r2SCAN+U run on double perovskite Sr2CrTaO6 finished: E_form = -3.2 eV/atom
r²SCAN run on Ag5Pb2O6 (P3) finished: E_form = -0.5 eV/atom
GGA-PBE run on GdRh2SiB (I4mm) finished: E_form = -0.9 eV/atom
r2SCAN+U+rVV10 run on K3NaFeCl6 (P21/m) finished: E_form = -1.8 eV/atom
r²SCAN run on CeReFeB6 (Imm2) finished: E_form = -0.5 eV/atom
GGA-PBE run on EuNiPt (P6_3/mmc) finished: E_form = -0.6 eV/atom
r2SCAN+rVV10 run on Sc2ICl2 (C2/m) finished: E_form = -1.7 eV/atom
GGA-PBEsol run on CoRh (P6_3/mmc) finished: E_form = 0.1 eV/atom
r²SCAN run on Li8Sb2O9 (P-1) finished: E_form = -2.0 eV/atom
r²SCAN run on MgFeGe (P4/nmm), NSP calculation finished: E_form = 0.0 eV/atom
r2SCAN+U run on NiTe6O13 (R-3) finished: E_form = -1.2 eV/atom [lab value: formation enthalpy -2198 kJ/mol (at 298 K, by acid-solution calorimetry)]
r2SCAN+rVV10 run on HgF2 (P-62m) finished: E_form = -1.7 eV/atom [lab value: HgF2 (Fm-3m): formation enthalpy -422.58 kJ/mol (298 K)]
r²SCAN run on Gd4PdO7 (C2/m) finished: E_form = -3.2 eV/atom
r2SCAN+rVV10 run on CoPSe (Pca2_1) finished: E_form = -0.5 eV/atom
GGA-PBE run on Ba3PbS (R-3) finished: E_form = -1.0 eV/atom
r²SCAN run on Ta5Ni2Ge3 (C2/m) finished: E_form = -0.3 eV/atom
r²SCAN run on SrNi2B2 (Cmcm) finished: E_form = -0.4 eV/atom
r²SCAN run on Na2CdO2 (Cc) finished: E_form = -1.3 eV/atom
HSE run on Li4Mn2AgAs3 (Imm2) finished: E_form = -0.6 eV/atom
r²SCAN run on CsCr5Te2Se6 (C2/m) finished: E_form = -0.9 eV/atom
r²SCAN run on K2Ca3Ge8 (C2/m) finished: E_form = -0.2 eV/atom
r²SCAN run on La4Mg2RuSi3 (Immm), NSP calculation finished: E_form = -0.5 eV/atom
GGA-PBE run on CsGaSi2S6 (P1) finished: E_form = -0.9 eV/atom
r2SCAN+rVV10 run on BeP2O4F4 (I-4) finished: E_form = -2.7 eV/atom